Computed values

As measured, AlGa2N3 (alloy, P63mc) has a band gap of 4.09 eV (film, photoluminescence peak). HSE06 predicts that AlGa<sub>2</sub>N<sub>3</sub> (space group I-4m2) has a calculated electronic band gap of 3.77 eV.

PET-OMAD-S (machine-learned potential) predicts that delta-TiH<sub>2</sub> (space group Fm-3m) (at p = 4 GPa) (remark: without LO-TO splitting) has a maximum zone-center phonon frequency (no LO-TO splitting) of 1362 1/cm.

In the lab, unstrained PtZrGe (Pnma) shows a volume of 16.91 Å³/atom (295 K, diffraction). PBEsol predicts that PtZrGe (space group F-43m) (ε_[110] = -1%, uniaxial) has an average volume per atom of 19.2 Å³ per atom.

When KH (Fm-3m) is measured, the volume is 23.15 Å³/atom (diffraction). LDA predicts that KH (space group Fm-3m) has an average volume per atom of 20.1 Å³ per atom.

PBEsol predicts that delafossite AlCuO<sub>2</sub> (space group R-3m) (at p = 12 GPa) has a calculated electronic band gap of 2.15 eV.

In the lab, unstrained Cu2O (Pn-3m) shows a highest zone-centre phonon of 79 meV (Γ4- (Γ15-) mode). PET-OMat-S (machine-learned potential) gives Cu<sub>2</sub>O (space group Pn-3m) (ε_[001] = +1.5%, uniaxial) (remark: without LO-TO splitting) a maximum zone-center phonon frequency (no LO-TO splitting) of 625 1/cm.

When AlMoB (Cmcm) is measured, the bulk modulus is 232.9 GPa (layered orthorhombic AlMoB, ceramic, 300 K, resonant ultrasound spectroscopy). PET-OMAD-S (machine-learned potential) gives AlMoB MAB phase (space group Cmcm) a bulk modulus of 200 GPa.

As measured, PbS (Fm-3m) has a shear modulus of 32.6 GPa (galena), a Young's modulus of 84 GPa (cubic, polycrystal, 293 K), a C11 of 124 GPa (300 K), a C12 of 29.8 GPa (galena, single crystal, 298 K) and a C44 of 23 GPa (300 K). PBEsol gives galena (PbS) (space group Fm-3m) an isotropic shear modulus μ (Hill approximation) of 32.26 GPa, an E<sub>Hill</sub> of 81.97 GPa, a c<sub>11</sub> of 144.9 GPa, a c<sub>12</sub> of 16.78 GPa, a c<sub>44</sub> of 19.60 GPa and an ω<sub>max</sub>(Γ) of the simulation cell of 120.5 1/cm.

PW91 predicts that WTa<sub>2</sub>CN<sub>2</sub> (space group P3m1) has a calculated electronic band gap of 0.00 eV.

Measurements on ZnS (P63mc) find an electron mass of 0.28 m_e (experimental value quoted from Madelung's 1992 compilation). PBEsol predicts that wurtzite ZnS has a CBM effective mass of 0.17 m₀.

Experiment gives SnNi2Ti (Fm-3m) a volume of 14.11 Å³/atom (diffraction). PET-OMAD-S (machine-learned potential) predicts that full-Heusler SnNi<sub>2</sub>Ti has an average volume per atom of 13.8 Å³ per atom.

In experiments on unstrained SnO2 (rutile, P42/mnm), the highest zone-centre phonon is 782 cm⁻¹ (single crystal, B2g, Raman active). rigid-ion Morse (force field) gives rutile SnO<sub>2</sub> (biaxial ε<sub>∥</sub> = -3%, (001) plane) (remark: without LO-TO splitting) a maximum zone-center phonon frequency (no LO-TO splitting) of 930 1/cm.